First-principles data

With PBEsol, we obtain for intermetallic Zr2WCr3 (#166) an energy of formation of 0.0 eV/atom.
Calculations on a silicon-on-phosphorus substitution (Si_P) in LaPO4 (#180) (1/6 substitution) with HSE06 yield a theoretical widest gap near the Fermi level of 5.917 eV, a theoretical gap between filled and empty levels of 0.905 eV, a net spin moment of the cell of 1 μB and a largest spin moment on one atom of 0.215 μB. When undoped LaPO4 (P21/c) is measured, the band gap is 8.7 eV.
With r2SCAN, we obtain for the (001) surface of HfS2 (Fd-3m) (7.7 Å film) a theoretical band gap of 1.1 eV. In the lab, HfS2 (P-3m1) shows a band gap of 2.06 eV (an indirect gap, at 20 K, by optical transmittance and thermoreflectance, on a single crystal).
Calculations on the (11-20) surface plane of TlSbTeO6 (#149) (7.9 Å slab) with EV93 yield an ionization energy of 6.7 eV.
With PBEsol, we obtain for a bismuth-on-tungsten substitution (Bi_W) (next to 1 C and 5 N) in NbW3CN3 (#8) (1/9 substitution) a substitution energy of 5.1 eV.
Calculations on Hg substituting for Ga (site 2 of 2) in In2Ga3Sb5 (F222) (1 in 9) with HSE06 yield a theoretical widest gap near the Fermi level of 0.289 eV and a theoretical gap between filled and empty levels of 0.000 eV. Measurements on undoped Ga0.6In0.4Sb (alloy, F-43m) find a band gap of 0.4 eV (polycrystal, 300 K, electrical and optical).
With r2SCAN, we obtain for a bromine-on-oxygen substitution (Br_O) in rutile TiO2 (6.25% Br doping) a net spin moment of the cell of 1 μB and a largest spin moment on one atom of 0.180 μB.
Calculations on lanthanum ruthenium silicide (La2RuSi) (#160) with r2SCAN+SOC (remark: doubtful: it includes the strain energy of another functional's geometry) yield an energy of formation of -0.6 eV/atom.